First-principles data

Sc2In2AlN5 (space group R3m)
functional: DFT-LDA
conduction-band effective mass: 0.40 m0

PbO (space group Pmn21)
functional: optB88-vdW
calculated E_g: 1.81 eV
measured: PbO (P4/nmm): band gap 1.94 eV (300 K, optical absorption)

cubic ScN (scandium(III) nitride) (space group Fm-3m), fixed TiN cell
functional: PET-OMat-S (machine-learned potential)
isotropic aggregate V_P: 11.73 km s⁻¹
isotropic aggregate V_S: 6.780 km s⁻¹
elastic Debye temperature θ_D: 1053 K
measured: unstrained ScN (Fm-3m): Debye temperature 721 K

monoclinic Ti₄TaW₃C₄ (space group Cm), +3% equibiaxial strain in (001), other strain components zero
functional: DFT (PBEsol)
N(E) within ~0.4 eV of E_F: 0.707 states/eV per atom
energy relative to the unstrained structure: 33.21 meV atom⁻¹
average in-plane stress (tensile positive): 13.17 GPa

SiSn (space group Cm), +1.5% biaxial strain in the (001) plane
functional: DFT (r2SCAN)
calculated E_g: 0.00 eV

trigonal LiGaS₂ (lithium gallium disulfide) (space group P3m1)
functional: DFT (PBE)
remark: doubtful
harmonic average of the effective mass of holes over crystal directions: 0.894 m0

GeSi3O8 (space group C2/m)
functional: MACE-MPA-0 (machine-learned potential)
volume per atom: 8.5 Å^3/atom

tetragonal LiScCu₂O₄ (space group P4/mmm)
functional: AM05
remark: doubtful: it includes the strain energy of another functional's geometry
E_f: -1.56 eV atom⁻¹

rhombohedral Sr₂HgB₂O₆ (space group R-3m)
functional: HSE06@PBE
calculated E_g: 3.13 eV

orthorhombic CsFeS₂ (space group Immm), +1.5% [010] uniaxial strain, lateral dimensions fixed
functional: DFT (r2SCAN)
magnetic moment: 0.00 μB/atom

orthorhombic perovskite barium metatitanate, +2.4% isotropic strain within the (001) plane
functional: DFT (PBE)
calculated min. direct gap: 2.591 eV
measured: unstrained BaTiO3 (tetragonal, P4mm): smallest direct gap 3.13 eV (single crystal, 298 K, from k^2 extrapolation, optical absorption edge)

cubic Ca₃AsBr₃ (space group Pm-3m)
functional: DFT (PBEsol)
volume per atom: 28.8 Å^3/atom

trigonal VSnS₄ (space group P3m1)
functional: DFT-LDA
maximum site-projected spin moment: 0.950 μ_B

rhombohedral LaYO₃ (lanthanum yttriate) (space group R-3c)
functional: MACE-MPA-0 (machine-learned potential)
E_f: -3.56 eV atom⁻¹

monoclinic ordered CdIn₀.₅Al₁.₅O₄ (space group Cm), +3% isotropic strain within the (001) plane
functional: DFT (PBEsol)
remark: doubtful
harmonic average of the effective mass of holes over crystal directions: 2.554 m0

cubic Eu₂HgIn (space group Fm-3m)
functional: DFT (PBEsol)
remark: doubtful
N(E) within ~0.2 eV of E_F: 1.304 states/eV per atom
spin polarisation of the electronic states near the Fermi level: 44.56 %